{"formula": "Sc2TiPt3", "sg": "P4/mmm", "xc": "revTPSS", "mean atomic volume [A^3/atom]": 17}
{"formula": "intermetallic ScZr2In", "sg": "I4/mmm", "xc": "PBEsol", "mean atomic volume [A^3/atom]": 22}
{"formula": "zirconium aluminum carbide (Zr2Al4C5)", "sg": "R-3m", "measured": "Zr2Al4C5 (R3m): volume 11.86 Å³/atom (diffraction)", "xc": "r2SCAN", "mean atomic volume [A^3/atom]": 12}
{"formula": "intermetallic VAu5", "sg": "Cmmm", "xc": "r2SCAN", "mean atomic volume [A^3/atom]": 17}
{"formula": "Mn2CoB2", "sg": "Cmmm", "xc": "r2SCAN", "mean atomic volume [A^3/atom]": 9}
{"formula": "Ta2Ni3S8", "sg": "Pbam", "measured": "volume 18.10 Å³/atom (diffraction)", "xc": "r2SCAN+rVV10", "mean atomic volume [A^3/atom]": 18}
{"formula": "intermetallic Ca4Cu", "sg": "C2/m", "xc": "r2SCAN", "mean atomic volume [A^3/atom]": 36}
{"formula": "hafnium zirconium carbide (HfZrC)", "sg": "C2/m", "xc": "r2SCAN", "mean atomic volume [A^3/atom]": 17}
{"formula": "CoPtAsO6", "sg": "P312", "xc": "r2SCAN+U", "mean atomic volume [A^3/atom]": 9}
{"formula": "Rb4TeO5", "sg": "I4", "xc": "r2SCAN", "mean atomic volume [A^3/atom]": 20}
{"formula": "SbTeSe4", "sg": "P2/m", "xc": "vdW-DF-cx", "mean atomic volume [A^3/atom]": 26}
{"formula": "intermetallic Ta4Mo", "sg": "I4/m", "xc": "r2SCAN", "mean atomic volume [A^3/atom]": 18}
{"formula": "Al2GeTe", "sg": "I-42d", "xc": "r2SCAN+rVV10", "mean atomic volume [A^3/atom]": 26}
{"formula": "cerium titanium germanide (CeTiGe3)", "sg": "P63/mmc", "xc": "r2SCAN", "mean atomic volume [A^3/atom]": 20}
{"formula": "intermetallic ErCu2Ga2", "sg": "P4/nmm", "xc": "r2SCAN", "mean atomic volume [A^3/atom]": 16}
{"formula": "breyite (calcium metasilicate)", "sg": "P-1", "measured": "volume 13.36 Å³/atom (diffraction)", "xc": "r2SCAN+rVV10", "mean atomic volume [A^3/atom]": 12}